Simulation summary

hcp Ru, (0001) plane strained biaxially by +1% by EAM (force field) -> frequency of the lowest Γ-point optical mode (negative values denote imaginary frequencies) 180.6 cm-1
Ni₄MgGe in P6̄m2 by PET-OMat-S (machine-learned potential) -> formation enthalpy -0.17 eV atom⁻¹
Ga5AlP3Sb3 in P3m1 by MACE-MPA-0 (machine-learned potential) -> volume per atom 25.2 Å³/atom
TaNbC₂ in C2/m, C2/m site ordering by PET-MAD-S 1.6 (machine-learned potential) -> formation enthalpy -0.72 eV atom⁻¹
Ge₃Si₃N₈ in P6̄, under uniaxial strain of -2% in the [0001] direction by DFT (PBE) -> lattice constant a 7.946 Å, lattice parameter c 2.966 Å, mass density 4.241 g/cm³, ⟨d_NN⟩ 1.775 Å, minimum first-shell coordination distance d_min of Ge 1.832 Å, largest Ge–ligand distance in the first coordination shell 1.876 Å
zinc-blende CuBr by GW (G₀W₀@PBE) -> theoretical E_g 1.24 eV [measured: band gap = 2.94 eV (cubic, 300 K, direct)]
NbW₃S₇Se in P3m1 by LAK -> mean density of states in a window of roughly ±0.4 eV centred on E_F 0.202 states/eV per atom
Ge4SSeTe2 in Pm, -3% biaxial strain in the (001) plane, other dimensions held by r2SCAN meta-GGA (remark: doubtful: the gap is so narrow that the bands may be crossed or inverted) -> theoretical E_g 0.11 eV
WC in P6₃mc by r2SCAN meta-GGA -> formation enthalpy 0.41 eV atom⁻¹ [measured: WC (P-6m2): formation enthalpy = -40.1 kJ/mol (at 298 K, by combustion calorimetry)]
Sr₄ScNbSe₈ in C2/m by DFT (PBE) -> mass density 4.521 g/cm³, ⟨d_NN⟩ 2.739 Å, lattice constant a 16.51 Å, lattice parameter b 5.113 Å, lattice parameter c 10.24 Å, cell angle beta (conventional cell) 107.8 °
ScLuAl₂O₆ in Pmma, 2 GPa by DFT (PBE) -> largest O–ligand distance in the first coordination shell 2.134 Å, ΔV/V -1.057 %
MgZnO₂ in Pm, shear strain of +1.5% between the [001] and [010] directions by DFT (PBEsol) -> electron band mass 0.25 m_0
V₂MoRu in Fm3̄m, 4.5 GPa by LDA (VWN)+SOC (remark: doubtful) -> avg. Fermi velocity v_F 2.946 10⁵ m/s
CSi₃ in P3m1, (0001) plane strained biaxially by +2.4% by GFN1-xTB (tight binding) (remark: doubtful: the gap is so narrow that the bands may be crossed or inverted) -> theoretical smallest direct gap 0.110 eV
CaIn₂SbP in P6₃mc, cell parameters taken from CaIn₂AsP by DFT (PBE) -> ⟨d_NN⟩ 2.735 Å, avg. NN distance at the Sb site (6 neighbors) 2.939 Å
1T-SnSe₂ in P3̄m1, under uniaxial strain of +0.5% in the [11̄00] direction by MACE-MPA-0+D3(BJ) (machine-learned potential) -> frequency of the lowest Γ-point optical mode (negative values denote imaginary frequencies) 116.5 cm-1